Simulation summary

* Zr2Nb3C2N3 (R3m), (11-20) plane strained biaxially by -2%: r2SCAN meta-GGA unit-cell edge length c 38.21 Å, density ρ 7.799 g/cm³, mean distance to the closest neighbouring atom 2.196 Å, shortest Nb nearest-neighbour distance 2.163 Å, distance from niobium to the furthest atom in its first coordination sphere 2.300 Å, ε_zz (z normal to the (11-20) plane) 1.360 %
* PbSn (R-3m), started as R3m: WC (remark: doubtful) average DOS within approximately ±0.2 eV of the Fermi level 0.510 states/eV per atom, average v_F 15.17 10⁵ m/s
* Cd5Se2Te3 (I-4m2): PET-OMAD-S (machine-learned potential) V/N 32 Å³/atom
* Sb4GaVO10 (Cm), (001) plane strained biaxially by -2.4%: DFT-LDA (remark: doubtful) average electron effective mass 3.33 mₑ
* CuCl (I41/amd), uniaxial strain ∥ [100]: +2.4%, transverse dimensions constant: DFT (PBEsol) mean distance to the closest neighbouring atom 2.125 Å, shortest Cu nearest-neighbour distance 2.124 Å, distance from copper to the furthest atom in its first coordination sphere 2.125 Å
* Ni8Ge5Si3 (Pm), sheared by +1.5% between the [100] and [010] axes: SevenNet-0 (machine-learned potential) strain energy 0.571 meV per atom, shear stress τ 0.935 GPa
* Zr2Ga3Al3 (I-4m2), (001) plane strained biaxially by -1.6%: DFT (PBEsol) V/N 16 Å³/atom
* Ca5ZnO6 (P-6m2), +3% biaxial strain in the (0001) plane, other dimensions held: PBE+D3 average electron effective mass 0.46 mₑ
* MgCdZn4S6 (R3m), (11-20) plane strained biaxially by -1%: DFT-LDA reciprocal of the direction-averaged inverse hole effective mass 0.553 mₑ, strain energy 1.698 meV per atom, avg. in-plane stress (+ = tension) -1.230 GPa
* ZnSnN2 (Pm): DFT-LDA V/N 13 Å³/atom
* HgZn3S4 (P3m1): HSE06@PBE theoretical bandgap energy 1.8 eV
* MnS2 (Pnma): LAK theoretical bandgap energy 0.0 eV; vs experiment: MnS2 (Pa-3): band gap 2.0 eV (approximate value quoted from Zhou et al.)
* Ba2ZrPbO6 (P4/mmm), (110) plane strained biaxially by -1%: HSE06@PBE (remark: doubtful: the step to a band edge, which was taken from another method's bands, may not hold here) theoretical bandgap energy 2.8 eV
* Sc2O3 (R-3c), under an applied pressure of 4 GPa: DFT (PBEsol) V/N 11 Å³/atom; vs experiment: Sc2O3 (Ia-3) at ambient pressure: volume 11.89 Å³/atom (296 K, diffraction)
* Bi4TeSe3 (R-3m): DFT-LDA V/N 28 Å³/atom
* TaC (P63/mmc), initialized in the NiAs-type phase: revPBE bulk modulus K 296 GPa; vs experiment: TaC (Fm-3m): bulk modulus 330 GPa (298 K, isothermal)
* GeSiN2O (Cc): GW (G0W0@PBE) theoretical bandgap energy 5.8 eV
* Ru2B3 (P63/mmc), (0001) plane strained biaxially by -0.5%: DFT (PBEsol) average DOS within approximately ±0.2 eV of the Fermi level 0.205 states/eV per atom, strain energy 0.900 meV per atom, avg. in-plane stress (+ = tension) -3.265 GPa
* GdGa2AlO6 (R3): HSE06 hybrid DFT largest on-site spin moment 6.844 μB
* Nb2Al3C4 (P63/mmc): SevenNet-l3i5 (machine-learned potential) (remark: without LO-TO splitting) ω_max(Γ) 860 cm⁻¹
* SiSn (Pm): PET-OMat-S (machine-learned potential) V/N 28 Å³/atom
* ZrPtS4 (P3m1): PBE+D3(BJ) lowest Γ-point phonon frequency excluding acoustic modes (imaginary reported as negative) 27.25 cm⁻¹
* LaRu2P2 (I4/mmm): r2SCAN meta-GGA average DOS within approximately ±0.2 eV of the Fermi level 0.509 states/eV per atom
* Ba2TiZrO6 (P4/mmm), -1% uniaxial strain along [100]: r2SCAN meta-GGA unit-cell edge length c 4.134 Å, density ρ 6.173 g/cm³, mean distance to the closest neighbouring atom 2.177 Å, shortest Ti nearest-neighbour distance 1.970 Å, distance from titanium to the furthest atom in its first coordination sphere 2.067 Å, average lateral strain 0.244 %
* tetragonal ZrOS (P4/nmm), +1% uniaxial deformation along [110]: GW (G0W0@PBE) theoretical direct gap E_g,dir 1.556 eV
* MgCdSn2O6 (R3): DFT (PBEsol) reciprocal of the direction-averaged inverse hole effective mass 2.315 mₑ
* SiGe (Ama2): DFT (PBE) V/N 22 Å³/atom
* Ca2CdNiO6 (P4/mmm), at the lattice parameters of Ca2MnNiO6: RPBE average DOS within approximately ±0.2 eV of the Fermi level 0.659 states/eV per atom, spin polarisation in the vicinity of the Fermi level -59.12 %, largest on-site spin moment 0.318 μB
* HfTa2NbC4 (R3m), on the lattice of HfTa2VC4: LAK average DOS within approximately ±0.2 eV of the Fermi level 0.259 states/eV per atom
* Ni2GeSi (P21/m): DFT (PBE) E_form -0.4 eV/atom
* TiNbNO3 (P21): DFT (PBEsol) density ρ 5.549 g/cm³, mean distance to the closest neighbouring atom 1.957 Å, lattice constant a 4.877 Å, unit-cell edge length b 4.952 Å, unit-cell edge length c 5.106 Å, angle β between the conventional lattice vectors a and c 100.1 deg
* Sn4GeSi7 (Cm): r2SCAN meta-GGA V/N 25 Å³/atom